First-principles data

MoTeSe (P-3m1, trigonal) by r²SCAN+D4 → magnetic moment 0.00 μB per atom
NaO3 (sodium ozonide) (Pcca, orthorhombic) by r²SCAN+rVV10 → magnetic moment 0.00 μB per atom
La7YAl8O24 (Pm-3m, cubic), (100) slab by DFT (r2SCAN) (remark: may be polar) → surface energy 2.35 J/m²
Mg2In2Sn2O9 (P-3c1, trigonal) by DFT (r2SCAN) → density 6.16 g/cm³, energy above competing phases 48 meV/atom, cohesive energy 4.80 eV/atom
BaSrGe3 (Cmcm, orthorhombic), (010) slab by DFT (r2SCAN) (remark: on (010), next to Ba, Ge and Sr) → energy of H2's fragments side by side in r2SCAN 0.12 eV
Bi3Ru3O11 (Pn-3), (100) surface by DFT (r2SCAN) → surface energy 0.87 J/m²
WPt7 (Fm-3m, cubic) by DFT (r2SCAN) → density 21.03 g/cm³, energy above competing phases 160 meV/atom, cohesive energy 6.03 eV/atom, states at Fermi level 1.32 per eV per atom
MnP-type platinum monosilicide, (101) slab by RPBE → adsorption energy of CO by RPBE -1.20 eV
La2Th2TiN5 (Immm, orthorhombic) by DFT (r2SCAN) → formation energy -1.68 eV per atom
NiPd5 (P4/nmm) by DFT (r2SCAN) → volume 14.3 Å³ per atom
NaTiSi2O6 (C2/c, monoclinic) by DFT (r2SCAN) → volume 11.0 Å³ per atom; vs experiment: volume 10.93 Å³/atom (220 K, diffraction)
Cd9In14GeS32 (R3m), neutral In vacancy by DFT (r2SCAN) → change of the net moment by a vacancy 0.00 μB
NiAg71Al8 (Pm, monoclinic) by DFT (r2SCAN) → volume 16.9 Å³ per atom
Zr2Co3Sn2 (Pn-3m, cubic) by DFT (r2SCAN) (remark: the magnetic order is undecided) → magnetic moment 0.40 μB per atom
Li11ScZr4Nb4Te8O48 (P1, triclinic) by r²SCANh → formation energy -2.19 eV per atom
Ac3Mg3Ni2Zn (P-62m, hexagonal), (10-11) slab, without spin polarization by DFT (PBEsol) → work function 3.12 eV
Co2Ni6Be3ZnSi4 (F-43m, cubic) by DFT (r2SCAN) → largest atomic moment 0.93 μB, magnetisation 0.00 T, size of the spin polarisation at Fermi level 0.00 %, lead of parallel spins over the best other order -11 meV per magnetic atom
Cu3SbTe (P4/nmm, tetragonal) by DFT (r2SCAN) → formation energy -0.03 eV per atom
AcSCl (Pnma, orthorhombic) by r²SCAN+rVV10 → shear modulus 19 GPa, Young's modulus 52 GPa
Pr5Pt2Bi (I4/mcm, tetragonal) by DFT (PBEsol) → density 9.59 g/cm³, states at Fermi level 0.96 per eV per atom
Hf4SiC2 (Cmcm, orthorhombic) by DFT (r2SCAN) → magnetic moment 0.00 μB per atom
Ag7NiAl7HfTe16 (P2, monoclinic) by HSEsol → formation energy -0.43 eV per atom
Mg2RuH6 (Fm-3m) by r²SCAN+rVV10 → formation energy -0.41 eV per atom
HfS2 (hafnium(IV) sulfide) (Fd-3m, cubic) by evGW0 from r²SCAN → least direct gap by evGW0 1.87 eV
PdHf4Zr3O16 (P1, triclinic), (111) slab by DFT (r2SCAN) (remark: may be polar) → surface energy 1.29 J/m²
Ni2GaSi3 (C2221), (011) surface, no spin by DFT (r2SCAN) → surface energy 1.49 J/m²
AgZn6AlTe2S6 (Cm, monoclinic) by r²SCAN's harmonic phonons → zero-point shift of the gap at a fixed lattice, with r2SCAN's phonons -89 meV, shift of the gap at 300 K at a fixed lattice, with r2SCAN's phonons -168 meV
Ti2Ru2PtTe (I4/mmm, tetragonal), (001) slab, slab: large by RPBE → adsorption energy of H by RPBE 0.06 eV, adsorption energy of OOH by RPBE 4.43 eV, adsorption energy of H less that of OOH by RPBE -4.37 eV
Sb2Te (R-3m, rhombohedral) by r²SCAN+rVV10 → density 6.24 g/cm³, energy above competing phases 25 meV/atom, cohesive energy 2.75 eV/atom, states at Fermi level 0.06 per eV per atom
NbVO5 (Pnma, orthorhombic) by r²SCAN+rVV10 → volume 13.9 Å³ per atom
RbBa7Sc4Nb4O24 (P-43m, cubic), neutral V_O defect by DFT (r2SCAN) → change of the net moment by a vacancy 0.00 μB
Al3VN4 (P6_3/mmc, hexagonal), (10-11) slab by DFT (r2SCAN) (remark: may be polar) → surface energy 2.41 J/m²